* Li2MgHgN2 in R3m: optB88-vdW V/N 12.2 A^3/atom
* BaAcGaO4 in I4mm: MACE-MPA-0 (machine-learned potential) V/N 15.1 A^3/atom
* ZnPdCuSn in I-4m2: PBEsol V/N 15.2 A^3/atom
* YSc5AlN7 in R3m, -1% [1-100] uniaxial strain: MACE-MPA-0 (machine-learned potential) V/N 11.5 A^3/atom
* Y3PdAg2 in P-3m1: PBEsol V/N 22.2 A^3/atom
* Sr2Li2AsPO8 in Amm2: PBEsol V/N 13.5 A^3/atom
* half-Heusler LuNiSb in F-43m, at 4 GPa: PBEsol V/N 19.0 A^3/atom; vs lab value: LuNiSb (F-43m) at ambient pressure: volume 20.04 Å³/atom (diffraction)
* InAlSe2Te in Cm, biaxial ε∥ = -0.8%, (001) plane: HSE06+D3(BJ) V/N 24.3 A^3/atom
* CsAgTe in P4/nmm: PBEsol V/N 33.9 A^3/atom
* Mg5ZnO6 in P-3m1: rigid-ion Morse (force field) V/N 9.4 A^3/atom
* Li3TaO4 in C2/m, biaxial ε∥ = -3%, (001) plane: PET-MAD-S 1.6 (machine-learned potential) V/N 8.9 A^3/atom; vs lab value: unstrained Li3TaO4 (C2/c): volume 9.43 Å³/atom (293 K, diffraction)
* Hf3Pt2 in P-3m1: HSE06 V/N 21.2 A^3/atom
* YPt2Pd in P4/mmm: HISS V/N 17.0 A^3/atom
* CrB-type VB in Cmcm, -0.8% uniaxial strain along [010]: r2SCAN V/N 8.9 A^3/atom; vs lab value: unstrained VB (Cmcm): volume 9.43 Å³/atom (diffraction)
* Ga2NAs in R3m, pressure: 3 GPa: SCAN V/N 16.2 A^3/atom
* RhIr2Al3 in P4/mmm: vdW-DF-C09 V/N 13.5 A^3/atom
* In4AlN5 in R3m: r²SCAN+D3(BJ) V/N 14.4 A^3/atom
* LiYPtPb in F-43m: vdW-DF-cx V/N 19.5 A^3/atom
* RhCu2Ga in P4/mmm: LDA V/N 12.2 A^3/atom
* CuInSTe in I2_12_12_1: optPBE-vdW V/N 26.7 A^3/atom
* SrO4 in C2/c: PBEsol V/N 12.1 A^3/atom
* LiMgHgSb in F-43m: SCAN+rVV10 V/N 20.9 A^3/atom
* CaWS4 in I41/a: MACE-MPA-0 (machine-learned potential) V/N 24.4 A^3/atom
* AlGe2Sb in I-42d, +0.8% biaxial strain in the (001) plane: LAK V/N 28.1 A^3/atom
* 8H-ZnS, pressure: 6 GPa: PET-OMAD-S (machine-learned potential) V/N 18.0 A^3/atom; vs lab value: ZnS (8-layer polytype, P63mc) at ambient pressure: volume 19.71 Å³/atom (diffraction)
* YPd2In in Fm-3m: MS2 V/N 18.9 A^3/atom
* NaPtPS4 in I4/mcm: optB88-vdW V/N 23.5 A^3/atom
* Sr2IrGa in R3m: PBEsol V/N 31.8 A^3/atom
* IrNiGeSi in Pmc2_1: r²SCAN+rVV10 V/N 13.7 A^3/atom
* Nb3Au in P4/mmm: PBEsol V/N 17.4 A^3/atom; vs lab value: Nb3Au (Pm-3n): volume 17.56 Å³/atom (diffraction)
* NaYS2 in R-3m: mBEEF V/N 22.6 A^3/atom; vs lab value: volume 22.49 Å³/atom (302 K, diffraction)
* In2GaAl2P5 in I-4m2: GFN1-xTB (tight binding) V/N 23.4 A^3/atom